Computed values

[r2SCAN] C3A [I4/mmm]: rms displacement along one axis at 0 K (Ca) = 0.047 Å, rms displacement along one axis at 0 K (Al) = 0.042 Å, rms displacement along one axis at 0 K (O) = 0.058 Å
[PBEsol with spin–orbit coupling] Th2Pd [I4/mcm]: resistivity at 300 K (a) = 73 μΩ cm, resistivity at 300 K (c) = 62 μΩ cm
[r2SCAN] Ba1 Cs1 O4 V1 [Pnma] (remark: has imaginary modes): most imaginary phonon frequency = -39 cm-1, highest phonon frequency = 895 cm-1, highest longitudinal phonon frequency at gamma = 895 cm-1
[HSE06 with spin–orbit coupling] Bi2 S4 Sn3 Te2 [R-3m]: undoped conductivity over relaxation time (300 K) = 0.14 ×10¹⁸ per Ω m s, undoped conductivity over relaxation time (600 K) = 1.2 ×10¹⁸ per Ω m s, undoped conductivity over relaxation time (900 K) = 3.0 ×10¹⁸ per Ω m s
[r²SCAN+U] Fe2 O5 Sr3 [Cmmm]: computed least direct gap = 1.80 eV
[r²SCAN+rVV10 and HSE06] Mg4 Mn1 S1 Te4 [I-4] (remark: signs depend on the cell's orientation): piezoelectric strain coefficient (d14) = 6.2 pC/N, piezoelectric strain coefficient (d15) = 4.8 pC/N, piezoelectric strain coefficient (d31) = 2.7 pC/N, piezoelectric strain coefficient (d36) = 5.8 pC/N
[r²SCAN+U] Ba2 Mn1 O6 U1 [Fm-3m]: energy of formation = -3.12 eV/atom
[r2SCAN] Y4N2S3 [C2/m]: electronic permittivity = 5.84, ionic permittivity = 8.37, refractive index = 2.42, birefringence = 0.073, reflectance below the gap = 0.172, electronic polarisability = 28.2 Å³ per formula unit
[r²SCAN and r²SCAN+rVV10] NaSnP [P63mc] (remark: signs depend on the cell's orientation): electrons' part of the Pockels coefficient (r33) = 2.67 pm/V, electrons' part of the Pockels coefficient (r13) = -0.44 pm/V, electrons' part of the Pockels coefficient (r51) = -0.67 pm/V
[r2SCAN] As1 F1 Mg1 Sr1 [P4/nmm]: energy of formation = -2.30 eV/atom
[r2SCAN] Ga3 Pt2 [P-3m1]: highest phonon frequency = 239 cm-1, mean phonon frequency = 131 cm-1, Debye temperature of the mean phonon frequency = 252 K, widest phonon gap = 26 cm-1, zero point energy = 24.4 meV/atom, isochoric specific heat at 298 K = 0.200 J/(g K)
[r²SCAN with spin–orbit coupling] Ca4 Hf4 O11 [Pm], positive charge carriers (holes) (remark: The undoped crystal's own electrons and holes change the coefficient by 10 μV/K or more up to 10¹⁸ per cm³ at 900 K, and the second set's often at heavier doping and lower temperature too. Those values hang on the gap, and on giving electrons and holes the same relaxation time. r2SCAN usually makes a gap too narrow. HSE06 gives these bands a gap of 1.52 eV): Seebeck coefficient at 300 K (doping 1e+18 per cm³) = 443 μV/K, Seebeck coefficient at 300 K (doping 1e+19 per cm³) = 250 μV/K, Seebeck coefficient at 300 K (doping 1e+20 per cm³) = 95 μV/K, Seebeck coefficient at 300 K (doping 1e+21 per cm³) = 37 μV/K
[r²SCAN+rVV10] Be1 I4 K2 [P21/m]: energy above hull = 0.0 meV/atom, cohesive energy = 2.91 eV/atom, density = 3.74 g/cm³, formation energy with spin-orbit coupling = -1.243 eV/atom
[r²SCAN with spin–orbit coupling] Ag1 F5 Zr1 [Immm], negative charge carriers (e⁻): highest power factor over relaxation time (with a coefficient of at least 100 microvolt per K, 300 K) = 3.4 ×10¹⁰ W/(m K² s)
[r²SCAN with spin–orbit coupling] ThAgPO [P4/nmm], electrons (remark: The undoped crystal's own electrons and holes change the coefficient by 10 μV/K or more up to 10¹⁸ per cm³ at 300 K, up to 10¹⁹ at 600 K and up to 10¹⁹ at 900 K, and the second set's often at heavier doping and lower temperature too. Those values hang on the gap, and on giving electrons and holes the same relaxation time. r2SCAN usually makes a gap too narrow. HSE06 gives these bands a gap of 0.30 eV): Seebeck coefficient at 900 K (doping 1e+18 per cm³) = -15 μV/K, Seebeck coefficient at 900 K (doping 1e+19 per cm³) = -81 μV/K, Seebeck coefficient at 900 K (doping 1e+20 per cm³) = -114 μV/K
[r²SCAN+rVV10 and r²SCAN] germanium ditelluride [I-42d]: largest longitudinal e = 0.03 C/m², largest longitudinal d = 0.6 pC/N, largest shear d = 11.2 pC/N, size of hydrostatic d = 0.0 pC/N, largest longitudinal g = 4.3 mV m/N, largest thickness coupling k2 = 0.1 %
[r²SCAN with spin–orbit coupling] HgCd2Te3 [Cc] (remark: The undoped crystal's own electrons and holes change the coefficient by 10 μV/K or more up to 10¹⁸ per cm³ at 600 K and up to 10¹⁹ at 900 K, and the second set's often at heavier doping and lower temperature too. Those values, of which some even have their sign reversed, hang on the gap, and on giving electrons and holes the same relaxation time. r2SCAN usually makes a gap too narrow. HSE06 gives these bands a gap of 0.72 eV): undoped conductivity over relaxation time (best conducting, 300 K) = 0.00069 ×10¹⁸ per Ω m s, undoped conductivity over relaxation time (best conducting, 600 K) = 0.072 ×10¹⁸ per Ω m s, undoped conductivity over relaxation time (best conducting, 900 K) = 0.41 ×10¹⁸ per Ω m s, undoped conductivity over relaxation time (second, 300 K) = 0.00068 ×10¹⁸ per Ω m s, undoped conductivity over relaxation time (second, 600 K) = 0.071 ×10¹⁸ per Ω m s, undoped conductivity over relaxation time (second, 900 K) = 0.40 ×10¹⁸ per Ω m s
[r2SCAN] O1 Zr3 [R-3c]: vibrational free energy (50 K) = 43 meV/atom, vibrational free energy (100 K) = 40 meV/atom, vibrational free energy (200 K) = 27 meV/atom, vibrational free energy (298 K) = 3 meV/atom, vibrational free energy (600 K) = -110 meV/atom, vibrational free energy (1000 K) = -317 meV/atom
[r2SCAN] Gd7 O12 Y1 [I212121]: net moment = 0.35 μB/atom
[r2SCAN] Eu1 K1 Na1 O5 Ta1 [P4/nmm]: volume = 14.7 Å³/atom; vs observed: volume 14.78 Å³/atom (294 K, diffraction)
[r²SCAN+U and HSE06] Mn6OF11 [Cm]: elastic constant (C44) = 20.3 GPa, elastic constant (C55) = 51.8 GPa, elastic constant (C66) = 18.5 GPa, elastic constant (C15) = -6.0 GPa, elastic constant (C25) = 26.2 GPa, elastic constant (C35) = -4.3 GPa
[r²SCAN+rVV10 and r²SCAN] S3 Sb4 Se3 [Pmc21]: strongest infrared line = 85 cm-1, strongest infrared line's intensity = 1937 km/mol, total infrared intensity = 7415 km/mol, highest polar longitudinal frequency = 312 cm-1
[r2SCAN] Cd1 Se2 Zn1 [I-42d]: refractive indices for light polarised (across c) = 2.554, refractive indices for light polarised (along c) = 2.534
[r2SCAN] C1 La2 N2 O4 Si1 [P21/c], 300 K: frequency below which heat is carried in 100 nm grains (50%) = 59 cm-1, frequency below which heat is carried in 100 nm grains (90%) = 311 cm-1